First-principles data

Br4 Cl1 In1 K4 (I4/m) by SCAN+rVV10 -> orientationally averaged effective hole mass (harmonic average) 1.251 m_e
ordered Hf0.5Zr0.5V2 (F-43m), neutral zirconium antisite on the vanadium site, 24-atom cell, from the pure elements by DFT (r2SCAN) -> E_form 0.53 eV
As1 Ti2 (P31m), tantalum substitutional on titanium (11-fold site), 1 in 18 by OFR2 -> electronic density of states near the Fermi level (within about 0.4 eV) 0.875 states/eV per atom
As2Se3 (P-3m1) by GLLB-SC -> calculated direct gap Eg,dir 1.076 eV [measured: As2Se3 (phase not stated): smallest direct gap = 2.0 eV (single crystal, 300 K, optical absorption)]
Fe6PdNi5 (Cmmm), (010) surface, 10.6 Å film by hybrid DFT (HSE06) (remark: doubtful: the run may have ended in a false, metastable or unconverged electronic or spin state) -> near-EF spin polarization -47.65 %, largest atomic spin magnetic moment 3.367 μB
Ga1 Pt4 Sn1 (P4/mmm), neutral platinum antisite on the tin site, 24-atom cell by SCAN+rVV10 -> electronic density of states near the Fermi level (within about 0.4 eV) 0.482 states/eV per atom
Ti2VAu (P42/mmc), W substituting for Ti, 1 in 16 by DFT (r2SCAN) -> energy of substitution 0.89 eV
Pb4 Se2 Sn3 Te5 (Cm), sodium substitutional on lead (site 4 of 4), 1 in 12 by DFT (LDA) -> energy of substitution -0.75 eV
Te4 Ti5 (I4/m), neutral tellurium vacancy, 27-atom cell by DFT-PBEsol -> electronic density of states near the Fermi level (within about 0.4 eV) 0.934 states/eV per atom
Mo2 Ni1 W3 (Amm2), (010) face, 8.1 Å film by DFT (r2SCAN) -> workfunction 4.14 eV
S4 V3 (P6_3/m), bromine substitutional on sulfur (4-fold site), 1 in 16 by DFT-PBEsol -> energy of substitution 0.85 eV
Au3 Bi1 In4 Sn1 (P3m1), gallium substitutional on indium (site 4 of 4), 1 in 16 by DFT (r2SCAN) -> energy of substitution 0.32 eV
CaZnIn (P31m), neutral In-on-Zn antisite, 27-atom cell by DFT (r2SCAN) -> electronic density of states near the Fermi level (within about 0.4 eV) 0.522 states/eV per atom
Pb2 Sn1 Sr1 Te4 (P4/mmm), neutral tin antisite on the tellurium site (next to 2 Pb and 4 Sn), 32-atom cell by hybrid DFT (HSE06) -> calculated maximum gap around the Fermi energy 0.536 eV, calculated energy of the lowest unoccupied state relative to the highest occupied state 0.000 eV
ordered In0.25Al0.75P0.5Sb0.5 (P3m1), (11-20) face, 10.4 Å film by SCAN+rVV10 -> VBM depth below vacuum 5.17 eV
ordered SrPtSi0.5Ge2.5 (Amm2) by DFT (r2SCAN) -> unit-cell parameter a 6.334 Å, length of lattice vector b 6.382 Å, c 10.01 Å, ρ 7.854 g/cm³, ⟨dNN⟩ 2.635 Å, mean separation ⟨d⟩ between strontium and its 18 closest neighbors 3.431 Å
ordered YGa0.2Al0.8 (P4/mmm) by TASK -> electronic density of states near the Fermi level (within about 0.2 eV) 0.304 states/eV per atom
F2 Mn2 O1 Se2 Sr2 (I4/mmm), phosphorus substitutional on selenium, 1 in 8 by r²SCAN+rVV10 (remark: doubtful) -> net spin magnetic moment per cell 0.002 μB, largest atomic spin magnetic moment 4.048 μB
Pb1 Te4 Y2 (C2/m) by MACE-MPA-0 (machine-learned potential) (remark: without LO-TO splitting) -> maximum zone-center phonon frequency (no LO-TO splitting) 171 1/cm
ordered Cd0.4Hg0.4Zn0.2Te (I-4m2) by SevenNet-l3i5 (machine-learned potential) -> elastic stiffness constant C44 19.10 GPa, ν (Hill average) 0.334, aggregate compressional wave velocity VP 2.909 km s⁻¹, shear sound speed (polycrystalline) 1.454 km s⁻¹, θD^el 148.2 K
ZrNbSe3Te (Pm) by PET-OMAD-S (machine-learned potential) (remark: doubtful: it includes the strain energy of another functional's geometry) -> formation energy from the elements -0.96 eV atom⁻¹
Mg4Ag2InGaS8 (Amm2) by hybrid DFT (HSE06) -> ρ 3.418 g/cm³, ⟨dNN⟩ 2.411 Å, unit-cell parameter a 8.166 Å, length of lattice vector b 8.159 Å, c 11.00 Å, mean separation ⟨d⟩ between indium and its 4 closest neighbors 2.453 Å
Au1 Sb1 Sn1 (Pbca) by PET-MAD-S 1.6 (machine-learned potential) -> G_Hill 24.06 GPa, Young's modulus E in the Hill approximation 65.62 GPa, ν (Hill average) 0.364, aggregate compressional wave velocity VP 3.431 km s⁻¹, shear sound speed (polycrystalline) 1.588 km s⁻¹, θD^el 181.2 K
In5 La3 Ni1 (P31m), neutral nickel antisite on the indium site (9-fold site), 27-atom cell by hybrid DFT (HSE06) -> electronic density of states near the Fermi level (within about 0.4 eV) 0.415 states/eV per atom
Pt1 Rh2 (Pnma), (100) face, 5.4 Å film by HSE12s -> electronic density of states near the Fermi level (within about 0.2 eV) 1.235 states/eV per atom
KIO2F2 (Pca21) by mBEEF (remark: doubtful: it includes the strain energy of another functional's geometry) -> formation energy from the elements -1.69 eV atom⁻¹ [measured: formation enthalpy = -876.6 kJ/mol (single crystal, 298 K)]
Fe1 Li1 O6 Pb1 Sn1 (R3) by DFT (r2SCAN) (remark: doubtful: the run may have ended in a false, metastable or unconverged electronic or spin state) -> ρ 6.982 g/cm³, ⟨dNN⟩ 1.953 Å, unit-cell parameter a 5.229 Å, c 14.61 Å
Ag2HgGeS3Te (Cm), Bi substituting for Te, 1 in 4 by DFT (LDA) (remark: doubtful) -> net spin magnetic moment per cell 0.459 μB, largest atomic spin magnetic moment 0.148 μB
fergusonite YNbO4 (C2/c) by DD-r²SCANH -> calculated maximum gap around the Fermi energy 6.093 eV, calculated energy of the lowest unoccupied state relative to the highest occupied state 6.093 eV [measured: band gap = 4.56 eV (monoclinic fergusonite, powder, 300 K, diffuse reflectance)]
Co1 Ge2 (I4/mcm), (101) face, 3.8 Å film by DFT (LDA) -> workfunction 4.97 eV
MgSb2 (Cmce) by DFT (r2SCAN) (remark: doubtful) -> electronic density of states near the Fermi level (within about 0.4 eV) 0.154 states/eV per atom
Zr2Ga (P63/mmc), (11-20) surface, 9.6 Å film by r²SCAN+rVV10 -> workfunction 4.07 eV